{"formula": "NaInSnF₆", "sg": "P312, No. 149", "xc": "DFT (PBEsol)", "calculated E_g [eV]": 2.7}
{"formula": "ordered Ba₀.₂₅Ca₀.₇₅Se", "sg": "Imma, No. 74", "xc": "DFT (PBEsol)", "relative energy E_rel (reference: P4/mmm ordering) [meV atom⁻¹]": -4.194, "directionally averaged hole effective mass (harmonic mean) [m0]": 0.412}
{"formula": "NbFeIr₂", "sg": "P4/mmm, No. 123", "xc": "r2SCAN meta-GGA", "remark": "doubtful", "bulk modulus [GPa]": 260}
{"formula": "theta-Al₂Cu", "xc": "DFT (PBEsol)", "volume per atom [Å³ per atom]": 14, "experimental value": "volume = 14.96 Å³/atom (diffraction)"}
{"formula": "Y₆As₅S", "sg": "C2/m, No. 12", "case": "(001)-plane biaxial strain: +1%", "xc": "SCAN+rVV10", "density of states N(E) averaged over approximately E_F ± 0.4 eV [states/eV per atom]": 0.164}
{"formula": "MnCo2Pt8", "sg": "C2/m", "xc": "MACE-MPA-0 (machine-learned potential)", "G_VRH [GPa]": 87.70, "E_VRH [GPa]": 234.2, "Voigt-Reuss-Hill Poisson ratio ν_VRH": 0.335, "longitudinal acoustic velocity (polycrystalline average) [km s⁻¹]": 4.472, "transverse elastic wave velocity in the polycrystal [km s⁻¹]": 2.225, "θ_D from elastic constants [K]": 303.0}
{"formula": "CuScSeTe", "sg": "R3m, No. 160", "case": "under uniaxial strain of -4.5% in the [112̄0] direction", "xc": "DFT (PBEsol)", "volume per atom [Å³ per atom]": 26}
{"formula": "RbLiSe", "sg": "P4/nmm, No. 129", "xc": "DFT-LDA", "calculated minimum direct band gap [eV]": 2.275}